Computed values

[HISS] AsNS2F6 in C2/m: calculated minimum direct band gap = 3.637 eV
[PBE0] half-Heusler TiIrAs in F-43m, +1% biaxial strain in the (001) plane, other dimensions held: calculated minimum direct band gap = 2.044 eV
[r²SCAN] ordered Rb0.5K0.5TlCu2Te2 in C2/m: calculated minimum direct band gap = 0.703 eV
[HSE] Cu2ZnSnSe4 in I-42m, +2% biaxial strain in the (110) plane, other dimensions held: calculated minimum direct band gap = 0.491 eV [measured: unstrained Cu2ZnSnSe4 (tetragonal (kesterite or stannite), I-4): band gap 0.95 eV (300 K, spectroscopic ellipsometry)]